Calculated properties

Task: estimate the TM result for trigonal TiHf2O6 (P-31m, No. 162).
Answer: volume per atom 11.5 A^3/atom

Task: estimate the PET-OMat-S+D3(BJ) (machine-learned potential) result for rhombohedral In2S2Se (R-3m, No. 166).
Answer: volume per atom 23.0 A^3/atom

Task: estimate the DFT-r2SCAN result for monoclinic GaAlAs2 (P21/m, No. 11).
Answer: volume per atom 23.4 A^3/atom

Task: estimate the PET-OMat-S (machine-learned potential) result for orthorhombic ZrSi2CGe2 (Imm2, No. 44) (biaxially strained by +1.5% in the (100) plane).
Answer: volume per atom 19.2 A^3/atom

Task: estimate the PET-OMAD-S+D3(BJ) (machine-learned potential) result for hexagonal LiBa2AgBi2 (P-6m2, No. 187).
Answer: volume per atom 30.0 A^3/atom

Q: What does MACE-MPA-0 (machine-learned potential) give for Ca2Cu2PAs (P-6m2)?
A: The volume per atom is 19.5 A^3/atom.

Q: What does DFT-r2SCAN give for rhombohedral MgO (R-3m, No. 166)?
A: The volume per atom is 9.4 A^3/atom.
When MgO (Fm-3m) is measured, the volume is 9.28 Å³/atom (77 K, diffraction).

Task: estimate the rVV10 result for monoclinic CrFe2I6 (C2/m, No. 12).
Answer: volume per atom 31.5 A^3/atom

Q: What does DFT-r2SCAN give for pyrite-type SiAs2 (Pa-3)?
A: The volume per atom is 18.5 A^3/atom.
In the lab, SiAs2 (Pa-3) shows a volume of 18.21 Å³/atom (diffraction).

Q: What does DFT-r2SCAN give for Sc6O (P-31m) (at 0.5 GPa)?
A: The volume per atom is 20.8 A^3/atom.

Task: estimate the mBEEF result for trigonal In4P2AsSb (P3m1, No. 156).
Answer: volume per atom 28.7 A^3/atom

Q: What does optB88-vdW give for tetragonal NbCdGa2 (P4/mmm, No. 123)?
A: The volume per atom is 17.7 A^3/atom.